First-principles data

formula	symmetry	system	experimental value	theory	remark	result
isolated neutral B–Br atom pair	-	lowest potential curve found, separated-atom asymptote set to zero	-	scalar-relativistic LDA	not checked against measurements	pair interaction energy at an interatomic distance of 1.5 Å -3.126 eV; pair interaction energy at an interatomic distance of 1.6 Å -4.417 eV
MgRh$_{6}$As$_{4}$	P$\bar{6}$m2, #187	-	a = 7.271, c = 3.612 Å (X-ray diffraction)	r2SCAN	-	lattice constant a 7.288 angstrom; c lattice constant 3.626 angstrom
Si-I	-	substitutional N impurity neighboring a Si vacancy, total magnetic moment 1 μB for q = 0 and 0 μB for q = -1	-	HISS	the spin is unsure; such values missed their lab check	emission linewidth at 0 K for hole capture by the -1 charge state 0.11 eV
interstitial O near the interface of amorphous Al2O3 on amorphous InGaZnO4	-	5.3 Å into the amorphous InGaZnO4 from interface 2, bonded to 1 Ga + 1 O + 1 Zn at charge +2, bonded to 1 Ga + 2 In at charge -2, Fermi level at the VBM of amorphous InGaZnO4, against O2 molecules	-	HSE06	one site in one model; the defect moves or rebonds away from this site; its depth differs with its charge; not checked against measurements	formation energy for a defect charge of +2 -1.30 eV